Compound	Symmetry	Method	Remark	Result	lab value
Mg(NO3)2	Pa-3	r2SCAN	-	mean Bader basin volume (Mg) 4.9 Å³; mean Bader basin volume (N) 5.7 Å³; mean Bader basin volume (O) 14.5 Å³	-
La2Rh3Zn	R-3m	r2SCAN	metallic, and in good metals electrons carry most of the heat	electronic thermal conductivity by Wiedemann Franz at 300 K 22 W/(m K); bulk over shear modulus 3.28; longitudinal sound speed 4.15 km/s; transverse sound speed 1.93 km/s; mean sound speed 2.17 km/s; Debye temperature 243 K; minimum lattice thermal conductivity 0.63 W/(m K)	-
Yb₂S₃	#206	r2SCAN+rVV10	-	volume 24.3 Å³/atom	Yb2S3 (R-3c): volume = 24.20 Å³/atom (diffraction)
Ba₆Bi₂SbAs	#14	r2SCAN+rVV10	-	mean electron mass 0.23 m_e	-